DFT results

We ran a learned potential, at 300 K with vibrations, on a structure that the potential relaxed and DFT didn't on Li2Mg5Cu (P4/mmm) and found that its vibrationally corrected equilibrium volume at 300 K (machine learning interatomic potential) is 19.67 Å3/atom.
When Mg2Pd5Hg2Cd (P4/mmm) is calculated with a learned potential, at 300 K with vibrations, on a structure that the potential relaxed and DFT didn't, the vibrationally corrected equilibrium volume at 300 K (machine learning interatomic potential) is 16.33 Å3/atom.
We ran a learned potential, at 300 K with vibrations, on a structure that the potential relaxed and DFT didn't on LuPdAs (P63mc) and found that its vibrationally corrected equilibrium volume at 300 K (machine learning interatomic potential) is 18.81 Å3/atom.
We ran a learned potential, at 300 K with vibrations, on a structure that the potential relaxed and DFT didn't on monoclinic Ta2SnO6 (C2/c) and found that its vibrationally corrected equilibrium volume at 300 K (machine learning interatomic potential) is 12.86 Å3/atom. In experiments on Ta2SnO6 (Cc), the volume is 12.85 Å³/atom (diffraction).
We ran a learned potential, at 300 K with vibrations, on a structure that the potential relaxed and DFT didn't on hexagonal Ir3Mg2Si (P6_3/mmc) and found that its vibrationally corrected equilibrium volume at 300 K (machine learning interatomic potential) is 15.39 Å3/atom.
When rhombohedral Zn3PdMgPr (R3m) is calculated with a learned potential, at 300 K with vibrations, on a structure that the potential relaxed and DFT didn't, the vibrationally corrected equilibrium volume at 300 K (machine learning interatomic potential) is 18.42 Å3/atom.
We ran a learned potential, at 300 K with vibrations, on a structure that the potential relaxed and DFT didn't on CaCu3Co4O12 (Im-3) and found that its vibrationally corrected equilibrium volume at 300 K (machine learning interatomic potential) is 8.93 Å3/atom.
When orthorhombic LaTeBr (Pnma) is calculated with a learned potential, at 300 K with vibrations, on a structure that the potential relaxed and DFT didn't, the vibrationally corrected equilibrium volume at 300 K (machine learning interatomic potential) is 29.90 Å3/atom.
We ran a learned potential, at 300 K with vibrations, on a structure that the potential relaxed and DFT didn't on CeCr2B6 (Immm) and found that its vibrationally corrected equilibrium volume at 300 K (machine learning interatomic potential) is 9.32 Å3/atom. Experimentally, it has a volume of 9.40 Å³/atom (diffraction).
We ran a learned potential, at 300 K with vibrations, on a structure that the potential relaxed and DFT didn't on tetragonal InHo2Ge2 (P4/mbm) and found that its vibrationally corrected equilibrium volume at 300 K (machine learning interatomic potential) is 22.24 Å3/atom. Experimentally, InHo2Ge2 (P4/mbm) has a volume of 21.81 Å³/atom (120 K, diffraction).
When K3BaBiTe (P-6m2) is calculated with a learned potential, at 300 K with vibrations, on a structure that the potential relaxed and DFT didn't, the vibrationally corrected equilibrium volume at 300 K (machine learning interatomic potential) is 38.98 Å3/atom.
We ran a learned potential, at 300 K with vibrations, on a structure that the potential relaxed and DFT didn't on Na4MnZr2Cl12 (Cmmm) and found that its vibrationally corrected equilibrium volume at 300 K (machine learning interatomic potential) is 26.10 Å3/atom.
When T′-phase CuSm2O4 is calculated with a learned potential, at 300 K with vibrations, on a structure that the potential relaxed and DFT didn't, the vibrationally corrected equilibrium volume at 300 K (machine learning interatomic potential) is 12.96 Å3/atom.
When orthorhombic Yb7Ho2O10 (Cmcm) is calculated with a learned potential, at 300 K with vibrations, on a structure that the potential relaxed and DFT didn't, the vibrationally corrected equilibrium volume at 300 K (machine learning interatomic potential) is 14.23 Å3/atom.
When orthorhombic In2Hg2PdCa (Pmma) is calculated with a learned potential, at 300 K with vibrations, on a structure that the potential relaxed and DFT didn't, the vibrationally corrected equilibrium volume at 300 K (machine learning interatomic potential) is 22.64 Å3/atom.
We ran a learned potential, at 300 K with vibrations, on a structure that the potential relaxed and DFT didn't on orthorhombic Cu2Sc (Imma) and found that its vibrationally corrected equilibrium volume at 300 K (machine learning interatomic potential) is 15.66 Å3/atom.
We ran a learned potential, at 300 K with vibrations, on a structure that the potential relaxed and DFT didn't on KMgBS3 (P213) and found that its vibrationally corrected equilibrium volume at 300 K (machine learning interatomic potential) is 23.93 Å3/atom.
We ran a learned potential, at 300 K with vibrations, on a structure that the potential relaxed and DFT didn't on tetragonal CuZr2Sb3 (P-4m2) and found that its vibrationally corrected equilibrium volume at 300 K (machine learning interatomic potential) is 21.81 Å3/atom. As measured, it has a volume of 22.51 Å³/atom (diffraction).
We ran a learned potential, at 300 K with vibrations, on a structure that the potential relaxed and DFT didn't on Ti5GaSb2 (I4/mcm) and found that its vibrationally corrected equilibrium volume at 300 K (machine learning interatomic potential) is 17.73 Å3/atom.
When Li2Tm2Ag4Zn (C2/m) is calculated with a learned potential, at 300 K with vibrations, on a structure that the potential relaxed and DFT didn't, the vibrationally corrected equilibrium volume at 300 K (machine learning interatomic potential) is 18.73 Å3/atom.
We ran a learned potential, at 300 K with vibrations, on a structure that the potential relaxed and DFT didn't on tetragonal CuNaSe (P4/nmm) and found that its vibrationally corrected equilibrium volume at 300 K (machine learning interatomic potential) is 19.03 Å3/atom. When CuNaSe (P4/nmm) is measured, the volume is 19.11 Å³/atom (diffraction).
We ran a learned potential, at 300 K with vibrations, on a structure that the potential relaxed and DFT didn't on hexagonal Cu2MgPr (P6_3/mmc) and found that its vibrationally corrected equilibrium volume at 300 K (machine learning interatomic potential) is 19.89 Å3/atom.
We ran a learned potential, at 300 K with vibrations, on a structure that the potential relaxed and DFT didn't on tetragonal Cu4ScP2 (P4_2/mnm) and found that its vibrationally corrected equilibrium volume at 300 K (machine learning interatomic potential) is 13.49 Å3/atom.
When Yb2InPb2 (Cmmm) is calculated with a learned potential, at 300 K with vibrations, on a structure that the potential relaxed and DFT didn't, the vibrationally corrected equilibrium volume at 300 K (machine learning interatomic potential) is 27.79 Å3/atom.
We ran a learned potential, at 300 K with vibrations, on a structure that the potential relaxed and DFT didn't on tetragonal RuMgSb (P4/nmm) and found that its vibrationally corrected equilibrium volume at 300 K (machine learning interatomic potential) is 19.46 Å3/atom.
We ran a learned potential, at 300 K with vibrations, on a structure that the potential relaxed and DFT didn't on TaPdAu (Pnma) and found that its vibrationally corrected equilibrium volume at 300 K (machine learning interatomic potential) is 16.05 Å3/atom.
When tetragonal Zr4CaP5 (I4/m) is calculated with a learned potential, at 300 K with vibrations, on a structure that the potential relaxed and DFT didn't, the vibrationally corrected equilibrium volume at 300 K (machine learning interatomic potential) is 19.04 Å3/atom.
When hexagonal Cu3Sb (P6_3/mmc) is calculated with a learned potential, at 300 K with vibrations, on a structure that the potential relaxed and DFT didn't, the vibrationally corrected equilibrium volume at 300 K (machine learning interatomic potential) is 14.60 Å3/atom.
When tetragonal GaHo2Ge2 (P4/mbm) is calculated with a learned potential, at 300 K with vibrations, on a structure that the potential relaxed and DFT didn't, the vibrationally corrected equilibrium volume at 300 K (machine learning interatomic potential) is 21.19 Å3/atom.
We ran a learned potential, at 300 K with vibrations, on a structure that the potential relaxed and DFT didn't on hexagonal Mo3TlTe3 (P6_3/m) and found that its vibrationally corrected equilibrium volume at 300 K (machine learning interatomic potential) is 25.35 Å3/atom. Measurements on Mo3TlTe3 (P63/m) find a volume of 25.20 Å³/atom (diffraction).
When NaBaLaCl6 (P3) is calculated with a learned potential, at 300 K with vibrations, on a structure that the potential relaxed and DFT didn't, the vibrationally corrected equilibrium volume at 300 K (machine learning interatomic potential) is 25.94 Å3/atom.
When Na2Sr2PbO5 (C2) is calculated with a learned potential, at 300 K with vibrations, on a structure that the potential relaxed and DFT didn't, the vibrationally corrected equilibrium volume at 300 K (machine learning interatomic potential) is 15.07 Å3/atom.